Calculated properties

At the PET-OMat-S (machine-learned potential) level, InAl4Sb5 (space group Cm) shows a formation energy per atom of -0.1 eV/atom.
At the r²SCAN level, Pb5S3Te2 (space group I-4m2) shows a theoretical energy gap of 0.8 eV.
According to PBE, Zr2HfN3 (space group Immm) (in the Zr2TiN3 lattice) has an electronic DOS in a window of about ±0.2 eV centered on the Fermi energy of 0.307 states/eV per atom, a direction-averaged Drude plasma frequency of 8.392 eV and a (ρλ)_avg over directions of 7.075 10⁻¹⁶ Ω m².
At the PBE+D3(BJ) level, Bi3SbSeTe5 (space group Pm) shows a minimum first-shell coordination distance d_min of Te of 2.995 Å and a d_max from Te to its first coordination shell of 3.294 Å.
At the HSE03 level, LaAlO3 (space group P3m1) shows a theoretical energy gap of 3.6 eV. In experiments on LaAlO3 (R-3c), the band gap is 5.6 eV (single crystal, optical measurement).
According to r2SCAN+D3(BJ), GaB5N3P3 (space group Amm2) has a hole effective mass (harmonic mean over directions) of 0.223 m₀.
At the PET-MAD-S 1.6 (machine-learned potential) level, HfWN (space group Cm) shows a formation energy per atom of -0.9 eV/atom.
According to BLYP, VNb2TaO8 (space group P2/m) has a magnetic moment per atom of 0.2 μB per atom.